In experiments on unstrained ZrC (Fm-3m), the volume is 12.98 Å³/atom (298 K, diffraction). We ran PBEsol on rock-salt ZrC [Fm-3m] (+2% uniaxial strain along [111]) and found that its volume is 12.9 Å³ per atom.
When ZrHf₂S₆ [Cm] (+2% strain applied along the [100] axis) is calculated with r2SCAN, the volume is 22.8 Å³ per atom.
When TaWNbRu [F-43m] is calculated with AM05, the volume is 15.8 Å³ per atom.
We ran PET-OMat-S (machine-learned potential) on Rb2SeCl4IBr [I4mm] (+1.2% biaxial strain in the (110) plane) and found that its volume is 34.7 Å³ per atom.
When TaRhO₄ [I4₁md] is calculated with r2SCAN, the volume is 11.2 Å³ per atom.
We ran HSE06 on Sn₂AgIn₂ [P3̄m1] and found that its volume is 27.0 Å³ per atom.
When PtTiCu2 [Cmmm] is calculated with r2SCAN, the volume is 13.7 Å³ per atom.
We ran MS-PBEl on MoWNb [P3m1] and found that its volume is 16.3 Å³ per atom.
When Ru2RhNiAl4 [Pmm2] is calculated with r2SCAN, the volume is 12.9 Å³ per atom.
We ran HSE06 on CuAuMg6Zn4 [Imm2] and found that its volume is 17.5 Å³ per atom.
When Al₂CdZn₂Se₆ [P1] is calculated with r2SCAN, the volume is 25.2 Å³ per atom.
We ran rMS-RPBEl on PdBaSbO₆ [P312] and found that its volume is 16.1 Å³ per atom.
We ran r²SCAN+D3(BJ) on HfK₂TeO₆ [Fm3̄m] and found that its volume is 12.7 Å³ per atom.
When ordered SrBr₀.₇₅Cl₁.₂₅ [Pm] is calculated with HSE06, the volume is 32.7 Å³ per atom.
When MgTaCo2 [P4/mmm] (+0.8% biaxial strain in the (001) plane) is calculated with r²SCAN+rVV10, the volume is 14.3 Å³ per atom.
We ran r2SCAN on BiAl₂Ni₃ [P6̄m2] and found that its volume is 15.6 Å³ per atom.
In experiments on V2O5 (Pmmn), the volume is 12.80 Å³/atom (292 K, diffraction). We ran r2SCAN on orthorhombic V₂O₅ [Pmmn] and found that its volume is 12.7 Å³ per atom.
When Ca4Au4Sb3As [Imm2] is calculated with PET-OMat-S (machine-learned potential), the volume is 25.2 Å³ per atom.
When ordered GaP₀.₇₅As₀.₂₅ [P3m1] (under biaxial strain of -1% in the (112̄0) plane) is calculated with PET-MAD-S 1.6 (machine-learned potential), the volume is 20.6 Å³ per atom.
When AlCuAgTe₃ [P1] is calculated with SevenNet-l3i5 (machine-learned potential), the volume is 29.7 Å³ per atom.
When CuAlTe2 [I-42d] is calculated with r2SCAN, the volume is 27.4 Å³ per atom.
When LaSe₂ [C2/m] is calculated with HSE06, the volume is 29.6 Å³ per atom.
We ran GFN1-xTB (tight binding) on TiIr7 [Fm-3m] (-1% biaxial strain in the (001) plane) and found that its volume is 14.8 Å³ per atom.
When ScGaAl2N4 [P-42m] (+1.5% biaxial strain in the (001) plane) is calculated with r²SCAN+rVV10, the volume is 11.7 Å³ per atom.